Calculated properties

At the r2SCAN level, ordered RuIn₀.₂Al₀.₈ (space group P4/mmm, #123) shows an atomic volume of 13.9 Å³/atom.
According to r2SCAN, TiIr (space group P4/mmm, #123) (under uniaxial strain of +1.6% in the [110] direction) has a lattice parameter along the a axis of 2.932 Å, a c-axis length of 3.474 Å, a crystal density of 13.35 g cm⁻³, a mean distance to the closest neighbouring atom of 2.686 Å, a shortest Ti nearest-neighbour distance of 2.686 Å and a first-shell Ti bond distance (max.) of 2.932 Å. In experiments on unstrained TiIr (P4/mmm), a = 2.925, c = 3.446 Å (diffraction).
At the optPBE-vdW level, Nb3Cr5C4 (space group P4mm) (spins alternating (110) planes) (remark: doubtful: it includes the strain energy of another functional's geometry) shows an energy relative to the FM-initialized state of -1.75 meV per Cr atom.
At the r2SCAN level, Ca3LaSe4 (space group Cmmm) (-0.75% uniaxial strain along [010]) shows a lattice parameter along the a axis of 8.491 Å, a b-axis lattice constant of 11.88 Å, a c-axis length of 4.219 Å, a crystal density of 4.486 g cm⁻³, a mean distance to the closest neighbouring atom of 2.958 Å and a shortest La nearest-neighbour distance of 3.005 Å.
At the HSE06 level, MgHg3S2Se2 (space group R3m) (on the lattice of MgCd3S2Se2) shows a calculated lowest direct bandgap of 0.484 eV.
According to HSE06, La₂Si₂O₇ (space group C2/m, #12) has a calculated electronic band gap of 6.27 eV.
At the r2SCAN+D3(BJ) level, BiSF (space group P3m1, #156) shows a formation enthalpy of -1.39 eV/atom.
At the EAM (force field) level, Ag5Cu3 (space group P2/m) (+0.8% biaxial strain in the (001) plane) shows an atomic volume of 15.2 Å³/atom.
According to r2SCAN, A15 Nb3Ge (space group Pm-3n) (-1.5% biaxial strain in the (111) plane, other dimensions held) (remark: doubtful: the cells may differ in a second way, such as a distortion that only some of them made, so their differences needn't come from the stated change) has a shortest Ge nearest-neighbour distance of 2.841 Å and a first-shell Ge bond distance (max.) of 2.854 Å.
According to r2SCAN0, TiPtPb (space group F-43m) has a calculated electronic band gap of 1.90 eV.
At the SOGGA level, CdSn₃Se₄ (space group R-3m, #166) (R3m ordering, 25% unlike pairs) (remark: doubtful: it includes the strain energy of another functional's geometry) shows a formation enthalpy of -0.43 eV/atom.
At the r2SCAN level, CsLi₂Cl₃ (space group P-4m2, #115) shows a formation enthalpy of -2.11 eV/atom.
At the HSE06 level, KYSe2 (space group R-3m) shows a calculated electronic band gap of 2.77 eV.
According to rVV10, Ti₂PtSe₆ (space group C2/m, #12) (at 6 GPa) has a DOS within ~0.2 eV of E_F of 0.269 states/eV per atom.
At the LDA level, BaMgC₂N₄ (space group R-3m, #166) shows a m_e* of 0.71 m_e.
According to PBEsol, ZrTiSi2 (space group Pmm2) (at 9 GPa) has an atomic volume of 14.9 Å³/atom.